First-principles data

* magnesium zinc vanadium oxide Mg3ZnV2O8 (R-3m), under uniaxial strain of -1.2% in the [0001] direction: HSE06 largest spin moment on one atom 1.092 μB
* CsNaInBi (R3m): PBEsol hole mass (harmonic mean over directions) 0.357 m_e, shear modulus (Hill average) 6.20 GPa, Young's modulus (Hill average) 16.26 GPa, elastic constant C11 26.56 GPa, elastic constant C12 16.44 GPa
* anticotunnite lithium oxide, under uniaxial strain of +0.75% in the [001] direction: r²SCAN volume 7.6 Å³/atom; vs measured: unstrained Li2O (Fm-3m): volume = 8.26 Å³/atom (diffraction)
* Al4GaInSb2As4 (C2/m): vdW-DF-cx density of states within about 0.4 eV of the Fermi level 0.423 states/eV per atom
* 15R-zinc sulfide, under biaxial strain of +4.5% in the (0001) plane: PET-MAD-S 1.6 (machine-learned potential) energy relative to the unstrained cell 35.53 meV/atom, mean in-plane stress, positive in tension 6.084 GPa
* Ti2MnNi2CoAl2 (P-4m2): LDA density of states within about 0.2 eV of the Fermi level 0.639 states/eV per atom
* Co3Ni intermetallic (R-3m), biaxially strained by +3% in the (0001) plane, cell otherwise fixed: MEAM (force field) energy relative to the unstrained cell 26.76 meV/atom, mean in-plane stress, positive in tension 11.99 GPa
* Cu2Ni3Sn2 (C2/m), at 3 GPa: PBEsol density of states within about 0.2 eV of the Fermi level 0.589 states/eV per atom
* lithium bismuth oxide LiBiO2 (P4/nmm): HSE06+D3 lattice constant a 3.417 Å, lattice constant c 9.481 Å, density 7.436 g/cm³, mean distance to the nearest neighbour 2.073 Å
* Fe2P-type Pt2Ge (P-62m): HSE06 volume 15.3 Å³/atom
* LiNCO (R-3): PBEsol hole mass (harmonic mean over directions) 2.839 m_e
* Mg2CdHgTe4 (I-4), -1.5% biaxial strain in the (001) plane: WC mean electron effective mass 0.11 m_e
* Mn3Ag4In (I4/mmm), on the lattice of Mn3Pd4In: PBEsol net magnetic moment 1.41 μB/atom
* VNi3 (P63/mmc): RPA@r2SCAN formation energy -0.21 eV/atom
* FeSbP (Pmn21), lattice parameters set to RuSbP values: PBEsol+DMFT largest lasting moment of a d shell in the paramagnet 0.731 μB, largest instantaneous moment of a d shell 1.815 μB, mass enhancement of the quasiparticles 1.956
* HfO2 (Pmn21), +3.38% shear strain between [100] and [010]: PBEsol mean electron effective mass 1.06 m_e
* Sb8Se5STe6 (Cm), under uniaxial strain of +1.5% in the [100] direction: rev-vdW-DF2 energy relative to the unstrained cell 0.550 meV/atom, uniaxial stress, positive in tension 0.412 GPa
* MnFe2Pt2Pd5 intermetallic (P4/mmm): MACE-MPA-0 (machine-learned potential) formation energy -0.12 eV/atom
* iron gallium silicide Fe10Ga5Si (Immm): WC net magnetic moment 1.05 μB/atom
* niobium chromium aluminum carbide NbCr3Al2C2 (P3m1): r²SCAN (remark: doubtful: the average over energy may be far from the value at the Fermi level itself, and can even change the other way) density of states within about 0.2 eV of the Fermi level 0.641 states/eV per atom
* Rh3CuAl2 intermetallic (P3m1): r²SCAN density 8.707 g/cm³, mean distance to the nearest neighbour 2.517 Å, lattice constant a 2.764 Å, lattice constant c 12.28 Å, mean distance from the Rh site to its 12 nearest neighbours 2.703 Å
* lanthanum iridium gallium silicide La2Ir3GaSi4 (P-4m2), P = 3 GPa: PBEsol volume 17.3 Å³/atom
* CsLiZrF6 (P312), +1.5% biaxial strain in the (0001) plane: PBEsol hole mass (harmonic mean over directions) 2.581 m_e, energy relative to the unstrained cell 1.190 meV/atom, mean in-plane stress, positive in tension 0.686 GPa
* Hg2Zn3Se3Te2 (Cm): r²SCAN mean electron effective mass 0.05 m_e